DFT results

SiH₈ [I4̄m2]
functional: HSE06+D3
remark: doubtful
electron band mass: 1.13 m₀

BaSrCaFeO6 [F-43m]
functional: PET-OMat-S (machine-learned potential)
cell volume per atom: 14.0 Å3/atom

PtCuPTe₂ [Cmc2₁], +2% biaxial strain in the (100) plane
functional: LAK
theoretical E_gap: 0.00 eV

LiSb3O4Br2 [Amm2], -1% biaxial strain in the (100) plane
functional: DFT-HSE06
cell volume per atom: 17.3 Å3/atom

PtPdSi [Amm2]
functional: DFT-r2SCAN
density of electronic states g(E) within roughly 0.2 eV on either side of the Fermi level: 0.204 states/eV per atom

Mn₃CdGe₂ [P6/mmm]
functional: DFT-PBEsol
bulk modulus B: 109 GPa

Cu₂ZnGeSTe₃ [Cm]
functional: EV93
density of electronic states g(E) within roughly 0.2 eV on either side of the Fermi level: 0.036 states/eV per atom

TaSnTeS₂Se [Cm]
functional: rVV10
cell volume per atom: 27.4 Å3/atom

MoReIrGe [F-43m]
functional: PET-OMat-S (machine-learned potential)
softest optical mode frequency at q = 0 (negative if unstable): 105.4 cm-1

Ca₄HgSn₂ [R3̄m]
functional: DFT-HSE06
remark: doubtful: it includes the strain energy of another functional's geometry
formation enthalpy: -0.68 eV per atom

Sc2TiVO6 [R3]
functional: r2SCAN+rVV10
remark: not the ground state
cell volume per atom: 10.9 Å3/atom

WAlSe₄ [Cmmm]
functional: r2SCAN+rVV10
density of electronic states g(E) within roughly 0.2 eV on either side of the Fermi level: 0.659 states/eV per atom

Ag₃TaSSe₃ [R3m], +2% biaxial strain in the (11-20) plane, other dimensions held
functional: DFT-PBEsol
electron band mass: 0.42 m₀

HfVSe₂Te₂ [P3m1], at 1.5 GPa
functional: rev-vdW-DF2
density of electronic states g(E) within roughly 0.2 eV on either side of the Fermi level: 0.538 states/eV per atom
degree of spin polarisation around E_F: 55.65 %
highest spin magnetic moment among all atomic sites: 1.258 Bohr magnetons

TiWNiAl5 [P2], -1.5% uniaxial strain along [010]
functional: DFT-r2SCAN
optical reflectance for 589 nm light: 46.96 %
real part of the complex refractive index at 589 nm: 3.505
extinction coefficient k at 589 nm: 2.478
real part of the complex refractive index at 193 nm: 1.841
extinction coefficient k at 193 nm: 2.903

LaCoGe [P4/nmm], spins alternating (001) planes
functional: DFT-PBEsol
a: 4.125 Å
unit cell dimension c: 6.996 Å
ρ: 7.545 g/cm³
average distance from each atom to its closest neighbor: 2.595 Å
measured: LaCoGe (P4/nmm): a = 4.194, c = 7.028 Å (diffraction)

Ge₃Sn [Fm3̄m]
functional: r2SCAN-L
density of electronic states g(E) within roughly 0.2 eV on either side of the Fermi level: 0.615 states/eV per atom

SrCoCuZn [R3m]
functional: DFT-HSE06
cell volume per atom: 22.1 Å3/atom

La₄Al₂O [I4/mmm], +2.4% shear strain between [110] and [001]
functional: DFT-PBEsol
density of electronic states g(E) within roughly 0.2 eV on either side of the Fermi level: 0.963 states/eV per atom
energy difference ΔE with respect to the unstrained lattice: 0.175 meV/atom
tangential stress: 0.072 GPa

WCo2Al [Fm-3m]
functional: DFT-PBEsol
density of electronic states g(E) within roughly 0.2 eV on either side of the Fermi level: 1.095 states/eV per atom
mean Fermi speed: 2.177 10⁵ m/s
degree of spin polarisation around E_F: -47.52 %
elastic constant C11: 237.4 GPa
elastic constant C12: 246.1 GPa
elastic constant C44: 133.0 GPa

Ni₄Sn [R3̄m], on the lattice of Cu4Sn
functional: DFT-HSE06
remark: doubtful: the cell isn't fully relaxed
density of electronic states g(E) within roughly 0.2 eV on either side of the Fermi level: 0.439 states/eV per atom
degree of spin polarisation around E_F: -38.50 %
highest spin magnetic moment among all atomic sites: 1.105 Bohr magnetons

YCoGe [P63/mmc], on the lattice of UCoGe
functional: DFT (LDA)
density of electronic states g(E) within roughly 0.2 eV on either side of the Fermi level: 0.612 states/eV per atom
highest spin magnetic moment among all atomic sites: 0.000 Bohr magnetons

SrNiYTaO₆ [F4̄3m]
functional: DFT-PBEsol
remark: without LO-TO splitting
highest phonon wavenumber at q = 0 (without LO–TO splitting): 867 cm-1

CdI₃ [C2], +2.4% biaxial strain in the (100) plane
functional: DFT-r2SCAN
distance from I to its farthest first-shell neighbor: 2.937 Å
out-of-plane strain ε_⊥ for the (100) orientation: -0.242 %